Task: estimate the HSE06 result for SnOS in P213.
Answer: calculated smallest direct gap 0.878 eV

Task: estimate the PBE result for HfNiSi in F-43m (remark: doubtful).
Answer: mean electronic relative permittivity 19.65 and long-wavelength refractive index (mean over directions) 4.433

Task: estimate the PBEsol result for PbSnTe2 in P4/mmm (+1.5% [100] uniaxial strain).
Answer: energy relative to the unstrained cell 1.151 meV/atom and uniaxial stress, positive in tension 0.771 GPa

Q: What does PET-MAD-S 1.6 (machine-learned potential) give for CuAsN2 in I-42d?
A: The elastic constant C44 is 99.28 GPa, the Poisson's ratio (Hill average) is 0.299, the longitudinal speed of sound in a polycrystal is 6.496 km/s, the transverse speed of sound in a polycrystal is 3.480 km/s and the elastic Debye temperature is 520.2 K.

Task: estimate the PBEsol result for In3Al3P4As2 in Cm ((010) plane strained biaxially by +1.6%).
Answer: hole mass (harmonic mean over directions) 0.223 m_e, energy relative to the unstrained cell 5.148 meV/atom and mean in-plane stress, positive in tension 2.185 GPa

Q: What does PBE give for WMo2ReS8 in P3m1 ((0001) plane strained biaxially by +1%)?
A: The density of states within about 0.4 eV of the Fermi level is 0.259 states/eV per atom, the spin polarisation near the Fermi level is 17.74 % and the largest spin moment on one atom is 0.383 μB.

Q: What does PBEsol give for CrGa4 in C2/m ((001) plane strained biaxially by +2%)?
A: The net magnetic moment is 0.00 μB/atom.

Experimentally, unstrained TlTaS3 (Pnma) has an optical gap of 0.78 eV (at an unstated temperature).
Q: What does PBE0@PBE give for TlTaS3 in Pnma (under uniaxial strain of +2.25% in the [100] direction, other dimensions fixed)?
A: The calculated band gap is 2.03 eV.